First-principles data

With r2SCAN, we obtain for Na2CdPb (space group Fm-3m) a volume of 26.0 Å³/atom. When Na2CdPb (F-43m) is measured, the volume is 25.22 Å³/atom (diffraction). Calculations on monoclinic CoV<sub>2</sub>O<sub>6</sub> (space group C2/c) with r²SCAN+U yield a density of 3.56 g/cm³ and an energy above competing phases of -19 meV/atom. With r2SCAN, we obtain for Li2LaAlO4 (space group I-42m) a density of 4.50 g/cm³, an energy above competing phases of 23 meV/atom and a cohesive energy of 5.75 eV/atom. Calculations on orthorhombic LiBaI<sub>2</sub>Br (space group Cmcm) with r2SCAN yield a density of 4.56 g/cm³, an energy above competing phases of 41 meV/atom and a cohesive energy of 3.42 eV/atom. With r²SCAN+rVV10, we obtain for monoclinic Gd(OH)<sub>3</sub> (space group P2<sub>1</sub>) a largest atomic moment of 6.89 μB, a magnetisation of 0.00 T and a lead of parallel spins over the best other order of -1 meV per magnetic atom. Experiment gives Gd(OH)3 (P63/m) a saturation moment per atom of 0.9986 μB (powder, in a saturating field, 2 K, SQUID magnetisation). Calculations on orthoferrite SmFeO<sub>3</sub> (space group Pnma) with r²SCAN linear response, mean field yield a mean-field Néel temperature by linear response of 850 K. With r²SCAN+U, we obtain for trigonal MnBr<sub>2</sub> (space group P-3m1) a calculated least direct gap of 3.74 eV. When MnBr2 (P-3m1) is measured, the band gap is 4.4 eV (film, 1 layer, 1.7 K, scanning tunnelling spectroscopy). Calculations on tetragonal Sr<sub>3</sub>Cr<sub>2</sub>W<sub>2</sub>O<sub>12</sub> (space group P-4m2) with HSE06 yield a calculated least direct gap of 2.92 eV. With r²SCAN+U, we obtain for orthorhombic MnPtO<sub>4</sub> (space group Fdd2) a spin polarisation of a current along its best direction of 0.0 %, a largest altermagnetic splitting of 0.00 eV, a mean altermagnetic splitting of 0.000 eV and a lead of the best altermagnetic order over the best other of -0.6 meV per magnetic atom. Calculations on orthorhombic CsMn<sub>2</sub>F<sub>6</sub> (space group Pmmm) with r²SCAN+U yield a density of 4.20 g/cm³. With r2SCAN, we obtain for orthorhombic NaAuCO<sub>3</sub> (space group Pnma) a formation energy of -1.29 eV/atom. With r2SCAN, we obtain for tetragonal MnIrGa (space group I-4m2) a density of 10.35 g/cm³, an energy above competing phases of 114 meV/atom, a cohesive energy of 4.75 eV/atom and a states at Fermi level of 0.28 per eV per atom. Calculations on cubic elpasolite Rb<sub>2</sub>NaLuF<sub>6</sub> with HSE06 yield a calculated band gap of 8.76 eV. Calculations on rhombohedral Ca<sub>3</sub>PbHfO<sub>6</sub> (space group R-3c) with r2SCAN yield an electronic permittivity by r2SCAN of 4.51. With HSEsol, we obtain for trigonal TlAu<sub>3</sub>S<sub>2</sub> (space group P-3m1) a volume of 25.2 Å³/atom. With PBE, we obtain for rhombohedral SrSn<sub>2</sub>As<sub>2</sub> (space group R-3m) a volume of 28.8 Å³/atom. As measured, SrSn2As2 (R-3m) has a volume of 27.27 Å³/atom (diffraction). With r2SCAN, we obtain for monoclinic Li<sub>5</sub>Cr<sub>2</sub>H<sub>13</sub> (space group C2/m) a net magnetic moment of 0.10 μB/atom. Calculations on EuPt2Al2 (space group P-3m1) with r2SCAN yield a formation energy of -0.95 eV/atom. Calculations on orthorhombic Cs<sub>2</sub>GdCl<sub>5</sub> (space group Cmcm) with r²SCAN+rVV10 (remark: the magnetic order is undecided) yield a net magnetic moment of 0.00 μB/atom. With PBE, we obtain for hexagonal RbNaTeO<sub>3</sub> (space group P6<sub>3</sub>) a density of 4.00 g/cm³, an energy above competing phases of 68 meV/atom and a cohesive energy of 3.68 eV/atom. Calculations on rock-salt KF with r2SCAN yield a formation energy of -2.92 eV/atom. In experiments on KF (Fm-3m), the formation enthalpy is -567 kJ/mol (298.15 K, National Bureau of Standards evaluated thermochemical data). Calculations on monoclinic Tb<sub>6</sub>OsPt (space group P2<sub>1</sub>/m) with r2SCAN yield a volume of 27.1 Å³/atom. With r2SCAN, we obtain for PrAu4Zn2 (space group I4/mmm) a density of 13.39 g/cm³, an energy above competing phases of -31 meV/atom and a states at Fermi level of 0.45 per eV per atom. With r2SCAN, we obtain for a (20-21) slab of hcp Tc (space group P6<sub>3</sub>/mmc) a work function of 4.66 eV. Measurements on Tc (P63/mmc) find a work function of 4.58 eV (polycrystal). Calculations on tetragonal LiBF<sub>4</sub> (space group I4<sub>1</sub>/amd) with PBE yield a net magnetic moment of 0.00 μB/atom. With optB86b-vdW, we obtain for BiCdSe2I (space group C2/m) a density of 6.90 g/cm³ and an energy above competing phases of 7 meV/atom. Calculations on hexagonal NaRh<sub>6</sub>Si<sub>3</sub>B (space group P-6m2) with r2SCAN yield a formation energy of -0.56 eV/atom. Calculations on Ni3Sn-type ZrNi<sub>3</sub> with PBE yield a density of 8.42 g/cm³, an energy above competing phases of -33 meV/atom, a cohesive energy of 5.59 eV/atom and a states at Fermi level of 0.37 per eV per atom. When it is measured, the density is 8.3 g/cm³. With r²SCANh, we obtain for rhombohedral CsLuO<sub>2</sub> (space group R-3m) a calculated least direct gap of 3.89 eV and a density of 8.01 g/cm³. Measurements on CsLuO2 (phase not stated) find a density of 7.8 g/cm³. With DD-RSH-CAM with spin-orbit coupling, we obtain for trigonal In<sub>2</sub>Al<sub>5</sub>P<sub>7</sub> (space group P3) a calculated excess of the least direct gap over the band gap by DD-RSH-CAM of 0.19 eV. With r2SCAN, we obtain for orthorhombic BaNiTiSeS<sub>2</sub> (space group Cmcm) (without spin polarization) a bulk modulus of 69 GPa. Calculations on Nd2Sb (space group I4/mmm) with PBE (remark: 4f moments left out) yield a net magnetic moment of 0.00 μB/atom.